Computed values

compound & symmetry & system & method & result & experiment \\
\hline
fcc cobalt & - & (111)-oriented surface, 8.1 Å slab & DFT-PBE & surface energy per unit area 2.1 J m⁻² & Co (Fm-3m): mean surface energy = 2.282 J/m² (high temperature, near melting point) \\
alpha-tin selenide & - & - & rev-vdW-DF2 & lattice parameter along the a axis 11.70 Å; b lattice parameter 4.194 Å; lattice parameter c 4.477 Å; mass density 5.977 g/cm^3; mean nearest-neighbour (NN) spacing 2.779 Å; average interlayer distance d 5.849 Å & a = 11.48, b = 4.15, c = 4.43 Å (orthorhombic Pnma layered, ceramic, 300 K, Pnma setting, XRD, on the paper's own axes), density = 6.179 g/cm³ \\
intermetallic VAl & P4/mmm, no. 123 & - & DFT-PBE & lattice parameter along the a axis 2.673 Å; lattice parameter c 4.019 Å & - \\
BST50 (BaSrTi2O6) & P4/mmm, no. 123 & - & B3LYP & calculated energy gap 3.6 eV & Ba0.5Sr0.5TiO3 (alloy, Pm-3m): optical gap = 3.96 eV (film) \\
lithium strontium lead nitride Li4Sr3PbN4 & I-42m, no. 121 & - & DFT-PBE & calculated energy gap 0.7 eV & - \\
zirconium vanadium nitride ZrV2N3 & P-3m1, no. 164 & (10-10)-oriented surface, 7.8 Å slab & DFT-PBE & D(E) averaged from about 0.2 eV below to about 0.2 eV above EF 0.551 states/eV per atom & - \\
CsCl-type IrAl & - & (110)-oriented surface, 8.5 Å slab & PET-OMat-S (machine-learned potential) & surface energy per unit area 1.8 J m⁻² & - \\
lead(IV) sulfide (PbS2) & Ibam, no. 72 & Pb-site Al (Al_Pb), (100)-oriented, in-plane biaxial strain of +1%, 1 of 8 sites doped & DFT-PBEsol & average bond length at the dopant site (8 nearest neighbors) 2.804 Å; change in average atomic volume -0.565 % & - \\